Simulation summary

| compound | space group | system | method | remark | result | observed |
|---|---|---|---|---|---|---|
| ordered Ga₀.₅Al₀.₅As₀.₈₇₅Sb₀.₁₂₅ | Cm | Si on the Al site (site 4 of 4), 1 in 8 | LDA | - | calculated widest gap near the Fermi level 0.262 eV; calculated gap between filled and empty levels 0.000 eV | - |
| orthogersdorffite (NiAsS) | - | - | SevenNet-0 (machine-learned potential) | - | volume 15 Å³/atom | NiAsS (P213): volume 15.34 Å³/atom (diffraction) |
| calcium scandium zirconium nitride (CaSc₂Zr₃N₆) | P-1 | - | PBEsol | doubtful: it relaxed to a cell whose proportions differ from the given one's by over 8% | density of states within about 0.4 eV of the Fermi level 0.200 states/eV per atom | - |
| intermetallic Hf₅In | P4/mmm | (110) surface plane, 8.8 Å film | r²SCAN+SOC | - | calculated band gap 0.0 eV | - |
| strontium phosphide (SrP₄) | P2₁/c | neutral P vacancy (3-fold site), 30-atom cell, P-rich | PET-OMat-S+D3(BJ) (machine-learned potential) | - | formation energy 1.2 eV | - |
| tantalum niobium vanadium oxide (Ta₂NbVO₁₀) | Amm2 | neutral O vacancy (site 4 of 6), 28-atom cell, from the pure elements | r²SCAN+D3(BJ)-ATM | - | formation energy 4.9 eV | - |
| Cs₂SnBrI₃ | Immm | - | rMS-RPBEl | doubtful: it includes the strain energy of another functional's geometry | formation energy -1.2 eV/atom | - |
| Cd₄SnS₄Se | R3m | (11-20) surface plane, 7.8 Å film | r²SCAN | - | mean distance to the nearest neighbour 2.572 Å; distance between the film's outermost nuclei 7.360 Å; shortest distance between two atoms 2.491 Å | - |
| iron cobalt nickel boride (FeCo₄Ni₃B₄) | Amm2 | - | HSE06 | - | largest spin moment on one atom 2.996 μB | - |
| intermetallic Sr₂Ga₃ | Fdd2 | (100) surface plane, 10.4 Å film | r²SCAN | - | surface energy 0.7 J/m2 | - |
| glaserite-type Rb₁.₅Na₀.₅RuO₄ | - | neutral Ru vacancy, 42-atom cell | r²SCAN | - | net spin moment of the cell 16 μB | - |
| scandium platinum silicide (ScPt₂Si₂) | P4/nmm | Ta on the Sc site, 1 in 8 | r²SCAN-L | - | density of states within about 0.4 eV of the Fermi level 0.394 states/eV per atom | - |
| cadmium zinc telluride (CdZn₂Te₃) | Cmc2₁ | (100) surface plane, 13.1 Å film | GAM | - | calculated smallest direct gap 1.693 eV | - |
| CoGaGe | P4/nmm | (001) surface, 10.9 Å film | HSE06 | - | density of states within about 0.2 eV of the Fermi level 0.171 states/eV per atom; largest spin moment on one atom 1.331 μB | - |
| MgMoF5 | C2/c | Sc substituting for Mg, 1 in 4 | r²SCAN | not the ground state | net spin moment of the cell 11 μB; largest spin moment on one atom 1.802 μB | - |
| BaRhCu2 | - | (11-20) film, about 8 Å thick (on the ordered crystal's own axes) | PBEsol | - | lattice constant a 5.845 Å; lattice constant b 7.397 Å; mean distance to the nearest neighbour 2.571 Å; height between the outermost atoms 6.552 Å | - |